We ran r2SCAN on orthorhombic SnPb2Y4Si [Amm2, no. 38] and found that its computed E_gap is 0.00 eV.
When trigonal K2SeO3 [P-3, no. 147] is calculated with r2SCAN, the computed E_gap is 4.77 eV.
When orthorhombic CdNaAs [Pnma, no. 62] is calculated with HSE06, the computed E_gap is 0.23 eV.
When orthorhombic BiPbO2I [Cmmm, no. 65] is calculated with HSE06, the computed E_gap is 2.81 eV. Experiment gives BiPbO2I (alloy, I4/mmm) a band gap of 2.39 eV (optical absorption edge).